Calculated properties

MACE-MPA-0 (machine-learned potential) predicts that BaPbGe2O6 [Fm-3m] has an isotropic aggregate VP of 5.950 km s⁻¹, a polycrystalline shear wave velocity of 3.385 km s⁻¹ and a Debye temperature ΘD from the average sound velocity of 485.0 K.
GGA-PBEsol predicts that Mg₂Sc₃AlO₈ [R3̄m] has a static dielectric constant ε0 of 13.5.
r²SCAN+rVV10 gives Sn2Pb2STe2Se [Pm] a frequency of the lowest Γ-point optical mode (negative values denote imaginary frequencies) of 22.67 1/cm.
r²SCAN+D3(BJ) gives Zn₃Ga₃Si₂TaO₁₄ [P321] a frequency of the lowest Γ-point optical mode (negative values denote imaginary frequencies) of -102.5 1/cm, an average electronic part of the relative permittivity of 3.711, a direction-averaged n(0) of 1.927 and a Δn (ne − no) of 0.058.
SevenNet-0 (machine-learned potential) predicts that thortveitite-type Co₂As₂O₇ (remark: doubtful: the cell is unstable against strain in DFT) has a bulk modulus K of 85 GPa.
r²SCAN predicts that Nb₃Ge₂Sn [P3m1] has a theoretical density of 6.910 g/cm3, a nearest-neighbor distance averaged over all atoms of 2.679 Å, an a of 4.193 Å, a lattice parameter c of 17.13 Å and an average distance from the Nb site to its 4 nearest neighbors of 2.686 Å.
GGA-PBEsol gives SrRhSi [P4/nmm] a cell volume per atom of 23.4 A^3/atom.
r²SCAN predicts that PbZn₃TeSeS₂ [Pm] has a directionally averaged hole effective mass (harmonic mean) of 0.862 m_e, a highest phonon frequency at q = 0 for the cell used in the calculation of 307.3 1/cm and a mixing enthalpy with respect to Pm PbZn₃TeSe₃ and Pm PbZn₃TeS₃ of 14.83 meV/atom.
r²SCAN+rVV10 gives CaZnBr₂ [R3̄m] a cell volume per atom of 39.3 A^3/atom.
r²SCAN gives ZrAlC2 [P4/mmm] a cell volume per atom of 11.7 A^3/atom.
r²SCAN predicts that Zr₃Ge₂Sn [P3m1] has an enthalpy of formation of 0.07 eV per atom.
GGA-PBEsol gives Ba₂BeN₂ [I4/mmm] a cell volume per atom of 19.8 A^3/atom.
GGA-PBEsol gives YCoAl2 [Cmcm] a calculated bandgap of 0.00 eV.
LDA gives PdIn₃Zn₄ [P4/mmm] a cell volume per atom of 17.6 A^3/atom.
PET-OMAD-S (machine-learned potential) predicts that TaTi₂W₃ [Amm2] has a cell volume per atom of 16.0 A^3/atom.
HISS predicts that Ta4Pt [Fmmm] has a cell volume per atom of 17.4 A^3/atom.
r²SCAN+D3(BJ) predicts that Mg₂Al₂S₃Te₂ [P3̄m1] (-0.8% isotropic strain within the (0001) plane) has a calculated bandgap of 2.58 eV.
GGA-PBEsol gives beta-TeO₃ (+2% uniaxial strain parallel to [0001]) (remark: doubtful) a static dielectric constant ε0 of 15.0.
PET-OMAD-S (machine-learned potential) predicts that Ba₃SrAg₄S₆ [Cm] has an enthalpy of formation of -1.24 eV per atom.
r²SCAN gives alpha-WO₃ [P4/ncc] (+1.5% uniaxial strain parallel to [110]) a calculated direct gap Eg,dir of 1.245 eV. In the lab, unstrained WO3 (P21/c) shows a smallest direct gap of 3.5 eV (direct optical gap, photoelectrochemical).
r²SCAN predicts that ordered InAs₀.₅Sb₀.₅ [Pmm2] has a cell volume per atom of 31.8 A^3/atom.
PET-OMat-S (machine-learned potential) gives B20 CoSi [P213] (remark: without LO-TO splitting) an ω_max(Γ) of 427 1/cm. When CoSi (P213) is measured, the highest zone-centre phonon is 420 cm⁻¹ (single crystal, infrared reflectivity).
GGA-PBEsol predicts that Pd2PtTe6 [R-3] has a cell volume per atom of 24.0 A^3/atom.
MACE-MPA-0 (machine-learned potential) gives GaAl₄Sb₃As₂ [R3m] a cell volume per atom of 27.3 A^3/atom.
r²SCAN predicts that C49 ZrSi₂ has an a of 3.690 Å, a lattice parameter b of 14.86 Å, a lattice parameter c of 3.665 Å, a theoretical density of 4.871 g/cm3 and a nearest-neighbor distance averaged over all atoms of 2.571 Å. Experimentally, ZrSi2 (Cmcm) has a = 3.72, b = 14.76, c = 3.67 Å (diffraction, on the paper's own axes) and a density of 4.88 g/cm³ (orthorhombic, theoretical density).
r²SCAN-L predicts that Co4Hf3V [Im-3m] has a cell volume per atom of 15.0 A^3/atom.
EAM (force field) predicts that WPt3Cu2 [P4/mmm] (remark: doubtful: it relaxed to a cell whose proportions differ from the given one's by over 8%; without LO-TO splitting) has an ω_max(Γ) of 221 1/cm.
r²SCAN+D4 predicts that MgHgZn₂Te₂Se₂ [C2] has a calculated bandgap of 1.37 eV.
TASK gives Ca₃ZnO₄ [I4/mmm] a calculated direct gap Eg,dir of 4.641 eV.
HSE06 gives wurtzite BP [P63mc] (+1% uniaxial strain along [11-20]) a calculated bandgap of 1.80 eV. Experimentally, unstrained BP (F-43m) has a band gap of 2.0 eV (298 K).
vdW-DF2 gives ordered GaTe₀.₂₅S₀.₇₅ [P3m1] (-2.25% isotropic strain within the (0001) plane) a cell volume per atom of 26.0 A^3/atom.
r²SCAN gives Y5Ge2O12 [C2/m] an a of 12.23 Å, a lattice parameter b of 5.726 Å, a lattice parameter c of 7.202 Å, a theoretical density of 5.385 g/cm3, a nearest-neighbor distance averaged over all atoms of 2.076 Å and a lattice angle β of the conventional cell of 107.1 deg.